Ta5B6 (Cmmm): theory against experiment

Volume
- calculated, PET-MAD-S 1.6 (machine-learned potential): 10.63 Å³/atom
- calculated, r2SCAN+rVV10: 10.58 Å³/atom
- calculated, DFT-PBE: 10.76 Å³/atom
- calculated, DFT-PBEsol: 10.52 Å³/atom
- calculated, the RPA on the volume (on r2SCAN's orbitals): 10.6 Å³/atom
- calculated, SevenNet-0 (machine-learned potential): 10.81 Å³/atom
- calculated, DFT-r2SCAN: 10.64 Å³/atom
- expt.: 10.61 Å³/atom (diffraction)